Simulation summary

HSE06 predicts that the point defect Al_{Fe} in hexagonal MnFeSi in #189 (with 16.7% aluminum) has a density of states within about 0.4 eV of the Fermi level of 0.246 states/eV per atom, a spin polarisation near the Fermi level of -12.54 %, a net spin moment of the cell of 28.23 μB and a largest spin moment on one atom of 3.496 μB.

PET-OMat-S (machine-learned potential) gives the (11-20) surface of SrUO4 in R-3m (3.9 Å film) a surface energy of 0.50 J/m2.

OFR2 predicts that the point defect Sr_{Ca} in tr6-CaSi₂ (substitution level 1/8) has a density of states within about 0.4 eV of the Fermi level of 0.165 states/eV per atom.

HISS gives the (110) surface of K3NbSe2Te2 in Fmm2 (20.2 Å film) an electron affinity of 3.52 eV.

r2SCAN+D3(BJ) predicts that trigonal TeAs₂ in #164 has a lattice constant a of 3.937 Å and a lattice constant c of 16.18 Å.

TASK gives tetragonal Sr₂MgAu(110) in #123 (8.1 Å thick film) (remark: doubtful) a density of states within about 0.2 eV of the Fermi level of 0.782 states/eV per atom.

PBEsol gives a slab cut parallel to the (100) plane of NbPt (~9 Å thick) a work function of 4.81 eV.

HSE06 predicts that orthorhombic YAu₃ in #59 has an elastic Debye temperature of 184.1 K.

HSE06 predicts that CuAl2-type FeGe₂(100) (8.7 Å thick film) has a work function of 4.84 eV.

r²SCAN gives hexagonal HfMo₂N₃(101̄0) in #182 (8.7 Å thick film) (remark: doubtful: the differences between the cells may be largely numerical noise or rounding) a work function of 3.37 eV.

HSE06+D3(BJ) gives the neutral point defect Pt_{S} in monoclinic PtSTe in #12 (36 atoms per supercell) a density of states within about 0.4 eV of the Fermi level of 0.122 states/eV per atom.

rVV10 gives a freestanding sheet of monoclinic BiIn₃Te₆ in #11 (layer number N = 1) a cleavage energy of 0.44 J/m2.

r²SCAN predicts that the (001) surface of LiBiF4 in I41/a (5.6 Å film) has a surface energy of 0.63 J/m2.

PET-MAD-S 1.6 (machine-learned potential) gives Cu2Al2S2TeSe in Pm a volume of 21.2 Å³/atom.

r²SCAN gives the neutral point defect Nb_{Mo} (next to 6 Se) in a sheet of NbMo₄SSe₉ (30-atom host supercell, chemical potentials taken from the elemental phases) a formation energy of -0.63 eV.

In experiments on SrMoO4 (I41/a), the volume is 14.71 Å³/atom (diffraction). rVV10+U gives scheelite-type SrMoO₄ a volume of 14.9 Å³/atom.

r²SCAN predicts that a neutral As-on-Sb antisite in Al5P2AsSb2 in Imm2 (70-atom cell, from the pure elements) has a formation energy of -0.83 eV.

PBEsol predicts that tetragonal BaCu₂GaS₄ in #121 has a bulk modulus of 67 GPa.

HISS gives orthorhombic Ba₆Au₂Al(100) in #69 (11.4 Å thick film) a work function of 2.49 eV.

PET-MAD-S 1.6 (machine-learned potential) predicts that monoclinic Zn₅SeTe₄(010) in #8 (8.5 Å thick film) has a surface energy of 0.35 J/m2.

r²SCAN predicts that triclinic HfZr₂Se₄ in #1 has a density of states within about 0.4 eV of the Fermi level of 0.482 states/eV per atom and an energy of mixing from Zr3Se4 and Hf3Se4 in the C2/m structure of -4.271 meV/atom.

WC gives the (010) surface of AgCuNiSn in Ama2 (8.9 Å film) a computed band gap of 0.00 eV.

HSE06 predicts that the point defect Ga_{Sn} (6-fold site) in trigonal Nb₁₀Sn₇ in #162 (substitution level 1/14) has a density of states within about 0.4 eV of the Fermi level of 0.469 states/eV per atom.

HSE06 gives monoclinic Ti₂NbPd₈(001) in #12 (18.0 Å thick film) (remark: doubtful: it includes the strain energy of another functional's geometry) a surface energy of 1.84 J/m2.

optB88-vdW predicts that hexagonal TaMo₂CN₂ in #187 has a computed band gap of 0.00 eV.

r²SCAN gives tetragonal V₄Mo₄Cr(110) in #139 (12.8 Å thick film) a work function of 4.64 eV.

PBEsol predicts that the neutral point defect v_{Ni} (7-fold site) in rhombohedral Ca₃Pt₂Ni₇ in #166 (36 atoms per supercell) has a mean outward shift of the defect site's first shell of neighbours of 0.039 Å and a largest shift of a host atom of 0.171 Å.

LDA predicts that a freestanding sheet of rhombohedral Co₃NiO₈ in #166 (2 monolayers) has a density of states within about 0.2 eV of the Fermi level of 0.723 states/eV per atom, a spin polarisation near the Fermi level of -54.18 % and a largest spin moment on one atom of 0.666 μB.

HSE06 gives monoclinic Mg₂Cd₃S₂Se₃(010) in #8 (8.4 Å thick film) a computed band gap of 2.97 eV.

PBEsol predicts that a neutral Ru vacancy in HfRu2FeC in P4/mmm (30-atom cell) (remark: doubtful) has a density of states within about 0.4 eV of the Fermi level of 0.572 states/eV per atom, a spin polarisation near the Fermi level of -1.32 %, a net spin moment of the cell of 0.109 μB and a largest spin moment on one atom of 0.555 μB.

HISS predicts that a freestanding sheet of triclinic ZrS₂I₂ in #2 (layer number N = 1) has an electron affinity of 4.29 eV.

r²SCAN gives the point defect Mg_{Ga} (site 1 of 4) in rhombohedral Ga₄PSb₃ in #160 (substitution level 1/16) a substitution energy of 0.42 eV.